RuRh2 (I4/mmm) by r²SCAN+rVV10 -> enthalpy of formation 0.01 eV per atom
tetragonal SrZn2Ge2 (#139) by r2SCAN -> enthalpy of formation -0.42 eV per atom
cubic Tm4NiTl (#216) by r2SCAN -> enthalpy of formation -0.37 eV per atom
monoclinic Al3BN4 (#8) by r²SCAN+rVV10 -> enthalpy of formation -1.36 eV per atom
α-Bi2O3 (#14) by r2SCAN -> enthalpy of formation -1.28 eV per atom [experiment: formation enthalpy = -570.7 kJ/mol (298 K, Kubaschewski thermochemical tables)]
monoclinic Sm2Tc3Si4 (#14) by r2SCAN -> enthalpy of formation -0.69 eV per atom
rhombohedral La3BiS6 (#148) by r2SCAN -> enthalpy of formation -1.95 eV per atom
hexagonal Tl3TaO4 (#173) by r2SCAN -> enthalpy of formation -1.76 eV per atom
tetragonal TbAuSb2 (#129) by r2SCAN -> enthalpy of formation -0.73 eV per atom
delafossite CuScO2 (R-3m) by r2SCAN -> enthalpy of formation -2.59 eV per atom
monoclinic BaSr4O5 (#12) by r²SCAN+rVV10 -> enthalpy of formation -2.98 eV per atom
monoclinic CaCe2N3 (#12) by r2SCAN -> enthalpy of formation -1.57 eV per atom
Sc2PtGe (Amm2) by r2SCAN -> enthalpy of formation -1.13 eV per atom
IrIn5 (Pmma) by r2SCAN -> enthalpy of formation -0.18 eV per atom
Ag3Se4Cl (R3m) by HSEsol -> enthalpy of formation -0.18 eV per atom
tetragonal Cu2ZnSiTe4 (#82) by HSEsol -> enthalpy of formation -0.30 eV per atom